Simulation summary

Boltzmann equation in r2SCAN+rVV10 predicts that 1T-PtS₂ (P3̄m1, #164) has an off-diagonal share of the lattice thermal conductivity at 300 K from r2SCAN Boltzmann transport of 0.09 %, a lattice thermal conductivity anisotropy κ_max/κ_min at 300 K (dispersion-corrected r2SCAN) of 28.9, a 300 K lattice thermal conductivity (LTC) in the lowest-κ direction from r2SCAN Boltzmann transport calculations of 4.39 W/(m K), a mean relative phonon linewidth at 300 K (dispersion-corrected r2SCAN) of 0.3 % and an average lattice thermal conductivity at 300 K from the Boltzmann transport equation with r2SCAN of 86.05 W/(m K). When PtS2 (P-3m1) is measured, the thermal conductivity is 85.6 W/(m K) (film, 4 nm, in the basal plane, 295 K, optothermal Raman).

Boltzmann equation in r2SCAN predicts that ZrHf₂N₄ (Cmcm, #63) has an off-diagonal share of the lattice thermal conductivity at 300 K from r2SCAN Boltzmann transport of 3.86 %, a κph anisotropy ratio (max/min, 300 K, r2SCAN-BTE) of 2.39, a 300 K lattice thermal conductivity (LTC) in the lowest-κ direction from r2SCAN Boltzmann transport calculations of 8.22 W/(m K), a mean phonon Γ/ω at 300 K (r2SCAN BTE) of 1.66 % and an average lattice thermal conductivity at 300 K from the Boltzmann transport equation with r2SCAN of 12.49 W/(m K).

Boltzmann equation in r2SCAN predicts that AgLuTe₂ (P3m1, #156) has an off-diagonal share of the lattice thermal conductivity at 300 K from r2SCAN Boltzmann transport of 14.49 %, a κph anisotropy ratio (max/min, 300 K, r2SCAN-BTE) of 1.44, a 300 K lattice thermal conductivity (LTC) in the lowest-κ direction from r2SCAN Boltzmann transport calculations of 0.64 W/(m K), a mean phonon Γ/ω at 300 K (r2SCAN BTE) of 7.20 % and an avg. lattice thermal conductivity (LTC) at 300 K with the r2SCAN meta-GGA of 0.825 W/(m K).

Boltzmann equation in r2SCAN gives Nb₂Sr₂O₇ (P1̄, #2) an off-diagonal share of the lattice thermal conductivity at 300 K from r2SCAN Boltzmann transport of 36.31 % and a r2SCAN average phonon linewidth-to-frequency ratio at 300 K of 3.4 %.

Boltzmann equation in r2SCAN+rVV10 predicts that In₃AsS₃ (Cm, #8) has an off-diagonal share of the lattice thermal conductivity at 300 K from r2SCAN Boltzmann transport of 3.09 %, a κph anisotropy ratio (max/min, 300 K, r2SCAN-BTE) of 2.92, a 300 K lattice thermal conductivity (LTC) in the lowest-κ direction from r2SCAN Boltzmann transport calculations of 1.27 W/(m K), a mean phonon Γ/ω at 300 K (r2SCAN BTE) of 2.55 % and a direction-averaged lattice thermal conductivity κL at 300 K from dispersion-corrected r2SCAN of 2.48 W/(m K).

Boltzmann equation in r2SCAN+rVV10 predicts that PbSrO₂ (P2₁/m, #11) has an off-diagonal share of the lattice thermal conductivity at 300 K from r2SCAN Boltzmann transport of 3.78 %, a κph anisotropy ratio (max/min, 300 K, r2SCAN-BTE) of 7.42, a κ_lat along the lowest-conductivity axis (T = 300 K, r2SCAN+rVV10) of 1.15 W/(m K), a mean relative phonon linewidth at 300 K (dispersion-corrected r2SCAN) of 3.0 % and an average lattice thermal conductivity at 300 K from the Boltzmann transport equation with r2SCAN of 4.51 W/(m K).

Boltzmann equation in r2SCAN+rVV10 predicts that RuNbSb half-Heusler has an off-diagonal share of the lattice thermal conductivity at 300 K from r2SCAN Boltzmann transport of 0.00 %, a κph anisotropy ratio (max/min, 300 K, r2SCAN-BTE) of 1.00, a 300 K lattice thermal conductivity (LTC) in the lowest-κ direction from r2SCAN Boltzmann transport calculations of 24.44 W/(m K), a mean phonon Γ/ω at 300 K (r2SCAN BTE) of 0.30 % and a direction-averaged lattice thermal conductivity κL at 300 K from dispersion-corrected r2SCAN of 24.4 W/(m K).

Boltzmann equation in r2SCAN+rVV10 predicts that ordered Hg₀.₂Cd₀.₈Se (R3m, #160) has an off-diagonal share of the lattice thermal conductivity at 300 K from r2SCAN Boltzmann transport of 8.56 %, a κph anisotropy ratio (max/min, 300 K, r2SCAN-BTE) of 1.82, a 300 K lattice thermal conductivity (LTC) in the lowest-κ direction from r2SCAN Boltzmann transport calculations of 0.84 W/(m K), a mean phonon Γ/ω at 300 K (r2SCAN BTE) of 4.77 % and an average lattice thermal conductivity at 300 K from the Boltzmann transport equation with r2SCAN of 1.30 W/(m K).